Calculated properties

Crystal & Space group & System & Functional & Remark & Result & expt. \\
\hline
Ba$_2$MoWO$_8$ & P2/c & superlattice, 2/2 stacking & DFT (r2SCAN) & - & atomic volume 16.8 Å3/atom & - \\
LuOBr & - & sheet, two layers, turned 180°, Br over O & DFT-LDA & - & electron affinity χ 3.66 eV & - \\
Ti$_2$MoCo & P4/mmm & - & DFT (r2SCAN) & - & total magnetic moment per atom 0.12 μ_B/atom & - \\
Zr$_2$CN & P4/mmm & superlattice, 1/1 stacking & DFT (r2SCAN) & - & DOS near E$_F$ (about ±0.4 eV) 0.242 states/eV per atom; Hill-averaged shear modulus G$_H$ 185.5 GPa; Young's modulus (Voigt–Reuss–Hill average) 445.7 GPa; isotropic Poisson ratio (VRH) 0.201; speed of sound (longitudinal, polycrystalline) 8.486 km/s; isotropic aggregate V$_S$ 5.191 km/s & - \\
FeIr2Co & P4/mmm & - & r2SCAN+rVV10 & - & DOS near E$_F$ (about ±0.4 eV) 1.103 states/eV per atom; spin polarisation near the Fermi level 5.66 %; maximum atom-resolved spin moment 3.129 μB & - \\
beta-Ti3Au & Pm-3n & - & EAM (force field) & - & atomic volume 18.4 Å3/atom & volume = 16.54 Å³/atom (diffraction) \\
HfMn2P2 & I4/mmm & - & DFT (r2SCAN) & - & DOS near E$_F$ (about ±0.4 eV) 0.674 states/eV per atom & - \\
LaScAl$_2$O$_6$ & P4/mmm & superlattice, 1/1 stacking & DFT (PBEsol) & - & Debye temperature from elastic constants 738.0 K & - \\
Na2NbCl2Br4 & C2/m & - & DFT (r2SCAN) & - & DOS near E$_F$ (about ±0.4 eV) 0.783 states/eV per atom & - \\
Ta$_3$W$_3$Au$_2$ & R32 & superlattice, 1/1 stacking & DFT-LDA & doubtful: it includes the strain energy of another functional's geometry & heat of formation 0.13 eV/atom & - \\
LaAg$_2$In$_2$ & I4/mmm & - & DFT (r2SCAN) & - & atomic volume 24.8 Å3/atom & - \\
Ni$_2$AlSi$_2$ & P-3m1 & - & PBEsol+DMFT & - & maximum long-time d-shell magnetic moment in the paramagnetic phase 0.007 μB; largest instantaneous d-shell moment m$_{inst}$ 0.940 μB; m*/m$_{band}$ 1.062 & - \\
YLu & P-3m1 & superlattice, 4/4 stacking & r2SCAN-L & - & calculated E$_{gap}$ 0.00 eV & - \\
CaIrPtSi$_2$ & P4/nmm & - & HSE12s & - & atomic volume 16.8 Å3/atom & - \\
LuHfMnNi$_2$ & Pmmm & superlattice, 1/1 stacking & DFT (r2SCAN) & - & heat of formation -0.35 eV/atom & - \\
Cs$_2$MnCdBr$_6$ & P-3m1 & superlattice, 1/1 stacking & DFT-LDA & - & maximum atom-resolved spin moment 4.704 μB & - \\
Pd2NiPtSi2 & P21/m & 4 + 4 superlattice & DFT (r2SCAN) & - & mass density 10.48 g/cc; mean NN distance 2.318 Å; a 6.168 Å; unit-cell edge length b 3.678 Å; c-axis length 14.60 Å; β (conventional cell) 90.10 ° & - \\
In2BrCl & Pmmm & 3 + 3 superlattice & hybrid DFT (HSE06) & doubtful & m$_h$* (harmonic average over directions) 0.327 m_0 & - \\
Na$_4$SiGeO$_6$ & Cm & superlattice, 2/2 stacking & GW (G0W0 from HSE06) & - & calculated E$_{gap}$ 6.80 eV & - \\
MoWPt$_4$Pd$_4$ & P2/m & superlattice, 1/1 stacking & GAM & doubtful: it includes the strain energy of another functional's geometry & heat of formation -0.08 eV/atom & - \\
hcp Sn & - & - & TPSS & - & calculated E$_{gap}$ 0.00 eV & Sn (α): band gap = 0.0 eV (300 K, direct) \\
AsPTe$_2$S$_4$ & P1 & superlattice, 2/2 stacking & DFT (PBEsol) & - & heat of formation -0.02 eV/atom & - \\
BaCa$_2$Zn$_2$CdIn & R-3m & superlattice, 2/2 stacking & PET-MAD-S 1.6 (machine-learned potential) & - & heat of formation -0.33 eV/atom & - \\
AgCuAuI$_4$ & I-4 & - & WC & - & DOS near E$_F$ (about ±0.4 eV) 0.674 states/eV per atom & - \\